Calculations on La₂MgMnO₆ [R3̄] with HSE06 yield a V/N of 11.6 Å³/atom.

Experimentally, Ba2B10O17 (P-1) has a volume of 10.64 Å³/atom (296 K, diffraction). Calculations on Ba₂B₁₀O₁₇ [P1̄] with r²SCAN yield a V/N of 10.8 Å³/atom.

With r²SCAN, we obtain for RuN [F-43m] a V/N of 11.6 Å³/atom.

Calculations on hexagonal YGaO₃ [P6₃cm] with r²SCAN yield a V/N of 12.3 Å³/atom.

With r²SCAN, we obtain for LaFeC₂ [Amm2] a V/N of 14.3 Å³/atom.

Calculations on TiV₃O₉ [C2/m] with r2SCAN+U yield a V/N of 12.0 Å³/atom.

Calculations on InGeSe [R3̄m] with optB86b-vdW yield a V/N of 27.7 Å³/atom.

With r²SCAN, we obtain for RbNi₂In₉ [P6/mmm] a V/N of 24.2 Å³/atom.

With r²SCAN, we obtain for TiVO3 [R3c] a V/N of 10.2 Å³/atom.

Calculations on Cu₂Mg(PO₄)₂ [P1] with r2SCAN+U yield a V/N of 10.9 Å³/atom.

With r²SCAN, we obtain for Co₃InC [Pm3̄m] a V/N of 11.2 Å³/atom.

With HSE06, we obtain for ZrSnO₄ [P2/c] a V/N of 12.1 Å³/atom.